DFT results

compound	space group	functional	remark	C44 [GPa]	ν_VRH	longitudinal sound velocity v_l (polycrystalline) [km s⁻¹]	aggregate shear-wave velocity V_S [km s⁻¹]	Debye temperature from elastic constants [K]	observed
BaAgBi	P63/mmc, #194	MACE-MPA-0 (machine-learned potential)	-	19.26	0.227	2.722	1.619	165.3	Debye temperature = 173 K (single crystal, calorimetric, low-temperature Cp/T fit with T^3 and T^5 terms)
RbLiWO4	P63	r²SCAN	doubtful: the cell is unstable against strain in DFT	6.03	0.342	2.980	1.460	185.7	-